Simulation summary

| Formula | Space group | Case | expt. | Functional | Remark | Result |
|---|---|---|---|---|---|---|
| Pb2HgSnSe4 | P2/m | - | - | DFT-LDA | - | minimum optical phonon frequency ω_min at the Γ point (imaginary modes negative) 32.28 cm^-1 |
| KIBr2 | P63/mmc | - | - | DFT-LDA | - | theoretical bandgap 1.62 eV |
| Y2In2S | R-3m | - | - | OFR2 | - | theoretical bandgap 0.00 eV |
| 1T-PtS2 | P-3m1 | +0.75% shear strain between [1-100] and [0001] | - | SevenNet-l3i5+D3(BJ) (machine-learned potential) | - | strain energy per atom 0.089 meV atom⁻¹; shear component of the stress tensor 0.216 GPa |
| ordered Rb1.5K0.5S | P-4m2 | - | - | PET-MAD-S 1.6 (machine-learned potential) | - | cell volume per atom 37.6 Å³ per atom |
| In4GaP3Sb2 | R3m | +1.6% biaxial strain in the (11-20) plane | - | r2SCANh+SOC | - | strain energy per atom 5.883 meV atom⁻¹; avg. in-plane stress (+ = tension) 1.966 GPa |
| Zn4S3Te | Amm2 | - | - | HSE06 hybrid DFT | - | theoretical lowest direct bandgap 1.669 eV |
| Ba2Tl2O5 | Ima2 | - | Ba2Tl2O5 (Pnma): volume 18.17 Å³/atom (diffraction) | GGA-PBEsol | - | cell volume per atom 18.0 Å³ per atom |
| Ga3BP4 | R3m | - | - | r2SCAN+D4 | - | cell volume per atom 17.9 Å³ per atom |
| ordered Ba0.5Ca0.5F | R-3m | - | - | SevenNet-l3i5+D3(BJ) (machine-learned potential) | - | formation energy per atom -2.92 eV/atom |
| CsBeBrCl2 | Cc | - | - | PBEsol+D3(BJ) | - | electron effective mass m* 0.40 m0 |
| L12 TiIr3 | - | - | volume 14.36 Å³/atom (diffraction) | DFT-LDA | - | cell volume per atom 13.8 Å³ per atom |
| K2Na2GeO4 | C2/m | - | - | r2SCAN meta-GGA | doubtful | hole conductivity effective mass (directional harmonic mean) 1.243 m0 |
| CaCdPH | P63mc | - | - | GGA-PBEsol | - | c13 33.18 GPa; c33 78.04 GPa; c44 41.03 GPa; Poisson's ratio νH in the Hill approximation 0.227; polycrystalline longitudinal sound velocity 5.054 km/s; aggregate shear-wave velocity VS 3.004 km/s |
| VNi | P21/m | uniaxially strained by +1.6% along [010] | - | GGA-PBEsol | - | minimum optical phonon frequency ω_min at the Γ point (imaginary modes negative) 125.9 cm^-1 |
| CaPtAs2O8 | C2/m | under biaxial strain of +2% in the (001) plane, other dimensions fixed | - | r2SCAN meta-GGA | - | mean nearest-neighbour (NN) spacing 1.774 Å; longest O bond length in the first coordination shell 1.743 Å |